Calculated properties

According to r2SCAN, Rh₂LaSi₂ [I4/mmm, No. 139] has a theoretical band gap E_g of 0.0 eV. At the HSE12 level, a (001) film of Pt6Cu5Sb (about 12 Å thick (on the ordered crystal's own axes), with Ag for the outermost Cu) shows a theoretical band gap E_g of 0.0 eV. When MgO (rock salt, Fm-3m) is measured, the band gap is 7.83 eV. At the BLYP level, MgO (magnesium oxide) [P6₃mc, No. 186] shows a theoretical band gap E_g of 3.7 eV. According to HSEsol, Cu₄Ni₄Pd [I4/mmm, No. 139] has a theoretical band gap E_g of 0.0 eV. At the HSE06+D3(BJ) level, TiPSe4 [P2/m] shows a theoretical band gap E_g of 0.0 eV. At the PBEsol level, a (001) slab of Cu₅Pt₄Ge [P1̄, No. 2] (d_slab = 11.5 Å) shows a theoretical band gap E_g of 0.0 eV. At the HSE12s level, a (100) slab of RuTa₄ [I4/m, No. 87] (d_slab = 3.6 Å) shows a theoretical band gap E_g of 0.0 eV. According to HSE06, a (100) slab of Sn₆Au₂Pd [C2/m, No. 12] (d_slab = 5.0 Å) has a theoretical band gap E_g of 0.0 eV. According to HSE06, the (11-20) surface of MgBeZn2Te4 [P3m1] (6.4 Å film) has a theoretical band gap E_g of 2.8 eV. At the HSEsol level, a (112̄0) slab of SrGeF₆ (strontium hexafluorogermanate) [R3̄m, No. 166] (d_slab = 10.7 Å) shows a theoretical band gap E_g of 8.2 eV. At the LDA level, Ta6W5Al [Immm] shows a theoretical band gap E_g of 0.0 eV. According to vdW-DF-cx, a (101̄0) slab of CoTi₆S₂ [P6̄2m, No. 189] (d_slab = 5.8 Å) has a theoretical band gap E_g of 0.0 eV. At the r2SCAN level, Pd₂Rh₉Ir₃Cr₂ [Fmm2, No. 42] shows a theoretical band gap E_g of 0.0 eV. At the PBEsol level, BiCu₃Ba₂O₆ [P4/mmm, No. 123] shows a theoretical band gap E_g of 0.0 eV. According to N12, Ni₂La₂O₅ [C2/c, No. 15] has a theoretical band gap E_g of 0.0 eV. As measured, bulk PdTe (P63/mmc) has a band gap of 0 eV (a metal, no gap). According to HSE06, a (101̄0) slab of hexagonal palladium monotelluride (d_slab = 14.4 Å) has a theoretical band gap E_g of 0.0 eV.